Task: estimate the TM result for Ta2AgCu [P4mm] (remark: doubtful: the cell isn't fully relaxed).
Answer: average volume per atom 16.1 Å³ per atom

Task: estimate the HISS result for PbSc2GeO6 [R3].
Answer: average volume per atom 12.1 Å³ per atom

Task: estimate the optB88-vdW result for Sc3Pd2Al3Si [P-62m].
Answer: average volume per atom 17.9 Å³ per atom

As measured, Y2S3 (P21/m) has a volume of 23.57 Å³/atom (293 K, diffraction).
Q: What does r2SCAN meta-GGA give for yttrium sulfide [P-3m1]?
A: The average volume per atom is 23.5 Å³ per atom.

Task: estimate the r2SCAN+rVV10 result for LaAl [I4/mmm].
Answer: average volume per atom 26.8 Å³ per atom

In the lab, Se (R-3) shows a volume of 27.51 Å³/atom (diffraction).
Task: estimate the r2SCAN+D3(BJ) result for selenium [R-3].
Answer: average volume per atom 27.4 Å³ per atom

Experiment gives unstrained VIr3 (Pm-3m) a volume of 13.85 Å³/atom (diffraction).
Q: What does GGA-PBEsol give for Cu3Au-type VIr3 ([001] axis strained uniaxially by +1.5%)?
A: The average volume per atom is 13.7 Å³ per atom.

Task: estimate the rigid-ion Morse (force field) result for ordered Mg0.75Zn0.25O [P4/mmm].
Answer: average volume per atom 9.4 Å³ per atom

Q: What does r2SCAN meta-GGA give for MoGeSi [I4mm]?
A: The average volume per atom is 14.2 Å³ per atom.

Q: What does vdW-DF-cx give for stannite copper cadmium tin sulfide?
A: The average volume per atom is 21.2 Å³ per atom.

Task: estimate the SevenNet-l3i5+D3(BJ) (machine-learned potential) result for MgHg5S2Te4 [P3m1] (at 6 GPa).
Answer: average volume per atom 28.2 Å³ per atom

Task: estimate the r2SCAN+D3(BJ) result for MgAs2O6 [C2/m].
Answer: average volume per atom 12.0 Å³ per atom